| compound | symmetry | system | expt. | functional | remark | result |
|---|---|---|---|---|---|---|
| trigonal Al₂MoNb₃C₂ | P3m1, No. 156 | - | - | PET-OMAD-S (machine-learned potential) | - | enthalpy of formation -0.49 eV/atom |
| trigonal Cd₂Cu₂Ba₃As₄ | P-3m1, No. 164 | - | - | PBEsol+D3(BJ) | doubtful: it includes the strain energy of another functional's geometry | enthalpy of formation -0.69 eV/atom |
| orthorhombic NiRuMoW | Pmmm, No. 47 | - | - | PET-OMat-S (machine-learned potential) | - | atomic volume 14.0 Å^3/atom |
| orthorhombic RhNiMg₄ | Cmmm, No. 65 | biaxially strained by -3% in the (010) plane | - | DFT-HSE06 | without LO-TO splitting | highest Γ-point phonon frequency 334 cm-1 |
| tetragonal ZnO | I4cm, No. 108 | - | ZnO (P63mc): volume = 11.90 Å³/atom (293 K, diffraction) | CHGNet 0.3.0 (machine-learned potential) | - | atomic volume 13.9 Å^3/atom |
| YOs2P2 | I4/mmm | - | - | PET-OMat-S (machine-learned potential) | - | G_VRH 101.2 GPa; VRH Young's modulus 253.1 GPa; C11 339.8 GPa; C12 132.2 GPa; C13 83.75 GPa; C33 265.0 GPa |
| monoclinic PbLi₂Rb₂O₄ | C2/m, No. 12 | - | - | MACE-MPA-0 (machine-learned potential) | - | lowest zone-center optical phonon frequency (negative if imaginary) 51.44 cm-1 |
| Ba3La | Cmmm | - | - | DFT-r2SCAN | doubtful | average electron speed at the Fermi level 2.526 10⁵ m/s |
| cubic AlPt₃ | - | biaxially strained by +0.8% in the (110) plane | - | DFT-HSE06 | without LO-TO splitting | highest Γ-point phonon frequency 214 cm-1 |
| monoclinic SnSTe | C2/m, No. 12 | biaxially strained by -0.8% in the (100) plane | - | DFT (LDA) | - | atomic volume 26.8 Å^3/atom |
| tetragonal TaCo₂Si₂ | I4/mmm, No. 139 | - | - | DFT-r2SCAN | - | atomic volume 12.4 Å^3/atom |
| tetragonal Sr₂TeH₂ | I4/mmm, No. 139 | - | - | DFT-PBEsol | - | enthalpy of formation -1.05 eV/atom |
| tetragonal CuFeN | P4/nmm, No. 129 | - | - | DFT-r2SCAN | - | lowest zone-center optical phonon frequency (negative if imaginary) 82.93 cm-1 |
| fluorite CdF₂ | - | - | smallest direct gap = 8.4 eV | DD-r2SCANH | - | calculated minimum direct band gap 8.013 eV |
| CoAuP | P4/nmm | - | - | N12 | doubtful: it relaxed to a cell whose proportions differ from the given one's by over 8% | enthalpy of formation -0.29 eV/atom |
| trigonal Zn₅Ga | P-3m1, No. 164 | - | - | PET-MAD-S 1.6 (machine-learned potential) | - | enthalpy of formation 0.04 eV/atom |